Calculations on IrSi (P63/mmc) with PBEsol yield an average volume per atom of 14.9 A^3/atom. Measurements on IrSi (Pnma) find a volume of 13.99 Å³/atom (diffraction).
With PBEsol, we obtain for WIr$_2$Co (Ama2) a ν$_{VRH}$ of 0.279, a polycrystalline longitudinal sound velocity of 5.543 km s⁻¹, a transverse wave speed c$_T$ in a polycrystalline solid of 3.068 km s⁻¹ and a Debye temperature from elastic constants of 428.4 K.
With HSE06, we obtain for Ga$_4$AlP$_2$As$_3$ (Imm2) (biaxially strained by +1.2% in the (010) plane) (remark: doubtful) an extinction coefficient at 589 nm of 0.012.
Calculations on K$_2$Ag$_2$TiS$_4$ (C2) with r2SCAN yield an electronic DOS in a window of about ±0.4 eV centered on the Fermi energy of 0.182 states/eV per atom, a degree of spin polarisation around E$_F$ of 37.90 %, a highest spin moment of any atom of 0.211 μ_B and an E$_{rel}$ (reference: C222 ordering, 100% unlike pairs) of 112.6 meV atom⁻¹.
Calculations on Na$_5$Co$_2$S$_4$Br (I4mm) with PBEsol yield a calculated band gap of 0.38 eV.
With r2SCAN+D3(BJ), we obtain for Nb$_5$Se$_2$ (I4/mmm) a calculated band gap of 0.00 eV.
Calculations on InAl2N2P (P3m1) with r2SCAN yield an electronic DOS in a window of about ±0.2 eV centered on the Fermi energy of 0.057 states/eV per atom.
Calculations on TaMnPd6 (P4/mmm) (at 10 GPa) with HSE06 yield a total magnetic moment per atom of 0.59 μ_B/atom.
With SevenNet-l3i5 (machine-learned potential), we obtain for ScPdGa (P63/mmc) a min. optical phonon freq. at Γ (imag. as negative) of -25.24 1/cm.
Calculations on Ga$_2$STe$_2$ (C2/m) with r2SCAN+D3(BJ) yield a calculated band gap of 1.12 eV.
With PET-MAD-S 1.6 (machine-learned potential), we obtain for ordered Sn$_{0.5}$Si$_{0.5}$As (I$\bar{4}$2d) a min. optical phonon freq. at Γ (imag. as negative) of 22.53 1/cm.
Calculations on AlScPt$_2$Ga$_2$ (P$\bar{3}$m1) (constrained to the MgScPt$_2$Ga$_2$ lattice) with HSE06 yield an electronic DOS in a window of about ±0.2 eV centered on the Fermi energy of 0.317 states/eV per atom.